Simulation summary

GGA-PBEsol gives orthorhombic GeSi<sub>3</sub>TaTi<sub>3</sub> in Pmm2 (with -1.2% equibiaxial strain parallel to (001) in the ordered crystal's frame) a density of electronic states g(E) within roughly 0.4 eV on either side of the Fermi level of 0.580 states/eV per atom.
GGA-PBE predicts that a neutral W vacancy in WCu in P4/mmm (32-atom cell, Cu-rich) has a ΔE<sub>f</sub> of 2.26 eV.
MACE-MPA-0 (machine-learned potential) predicts that rhombohedral K<sub>4</sub>SeTe in R-3m has a lowest Γ-point phonon frequency excluding acoustic modes (imaginary reported as negative) of 44.50 cm⁻¹.
r2SCAN+D4 gives Bi2Te3-type In<sub>2</sub>Te<sub>3</sub> a mean atomic volume of 31.1 A^3/atom. Experiment gives In2Te3 (F-43m) a volume of 35.18 Å³/atom (diffraction).
rev-vdW-DF2 gives an ultrathin sheet of aluminum chloride AlCl3 in C2/m (2-layer-thick film) an effective mass of electrons of 1.18 m_e.
PBE+D3(BJ) gives a 2D slab of trigonal H<sub>2</sub>Mg<sub>4</sub>O<sub>5</sub> in P-3m1 (1-layer slab) a conduction band minimum below the vacuum level of 1.01 eV.
r2SCAN+D4 predicts that the (0001) surface of trigonal Ag<sub>2</sub>In<sub>3</sub> in P-3m1 (17.5 Å thin film) has a workfunction of 4.37 eV.
PW91 gives the (0001) surface of trigonal Cd<sub>2</sub>P<sub>2</sub>Sr in P-3m1 (22.0 Å thin film) a conduction band minimum below the vacuum level of 3.41 eV.